Simulation summary

SrCuP (P63/mmc) by PET-OMAD-S (machine-learned potential) -> volume 20.1 Å³ per atom
ordered Si0.5Ge0.5 (P3m1), +1.2% uniaxial strain parallel to [11-20] by GFN1-xTB (tight binding) -> volume 23.2 Å³ per atom
Nb4CrN5 (I4/mmm) by PET-OMat-S (machine-learned potential) (remark: not the ground state) -> volume 10.7 Å³ per atom
Tl2MnCoCl6 (P-3m1) by PET-OMat-S (machine-learned potential) -> volume 26.6 Å³ per atom
LaYRh6Ga4 (P6/mmm) by rev-vdW-DF2 -> volume 17.5 Å³ per atom
AgAuCu2In8 (P422) by PET-OMat-S (machine-learned potential) -> volume 21.8 Å³ per atom
parkerite-type Pd3Bi2Se2, +3% (010) biaxial strain by MACE-MPA-0 (machine-learned potential) -> volume 23.3 Å³ per atom
manganese nickel nitride (Pm-3m), -1.5% uniaxial strain parallel to [001] by SevenNet-l3i5 (machine-learned potential) -> volume 11.3 Å³ per atom; vs measured: unstrained Mn3NiN (Pm-3m): volume 11.74 Å³/atom (diffraction)
CV2 (P-3m1), +1.5% (0001) biaxial strain by GFN1-xTB (tight binding) -> volume 11.0 Å³ per atom; vs measured: unstrained CV2 (Pbcn): volume 10.99 Å³/atom (diffraction)
PbZnO2 (P4mm), +2.4% uniaxial strain along [110] by rev-vdW-DF2 -> volume 16.4 Å³ per atom
ordered Hg0.25Zn0.75S0.5Te0.5 (P3m1) by Stillinger-Weber (force field) -> volume 25.1 Å³ per atom
CaCl2 (Fm-3m), +3% biaxial strain in the (001) plane by PBEsol -> volume 25.4 Å³ per atom; vs measured: unstrained CaCl2 (Pnnm): volume 28.09 Å³/atom (diffraction)
titanium dioxide (P3121), +3.6% (0001) biaxial strain by GFN1-xTB (tight binding) -> volume 17.5 Å³ per atom; vs measured: unstrained TiO2 (P42/mnm): volume 10.41 Å³/atom (diffraction)
MgV2O4 (I41/amd), -0.5% biaxial strain in the (001) plane by CHGNet 0.3.0 (machine-learned potential) -> volume 11.3 Å³ per atom; vs measured: unstrained MgV2O4 (Fd-3m): volume 10.66 Å³/atom (diffraction)
HfWTi2O8 (Pm) by SevenNet-0 (machine-learned potential) -> volume 11.6 Å³ per atom
LiCl (Pm-3m) by PET-OMAD-S (machine-learned potential) -> volume 16.8 Å³ per atom; vs measured: LiCl (Fm-3m): volume 17.00 Å³/atom (diffraction)